Crystal, Symmetry, System, observed, Theory, Calculated minimum direct band gap [eV]
h-boron nitride, -, "+1.5% biaxial strain parallel to (0001), zero out-of-plane strain", "BN (hexagonal (layered), P63/mmc): smallest direct gap 6.42 eV (film, 300 K, photocurrent excitation spectroscopy)", GFN1-xTB (tight binding), 3.232
AsIn2P, Pmn2_1, -, -, HSE06, 0.871
YAlN2, R-3m, -, -, HSE06, 3.332
GeSi2O6, C222, -, -, PBE, 4.488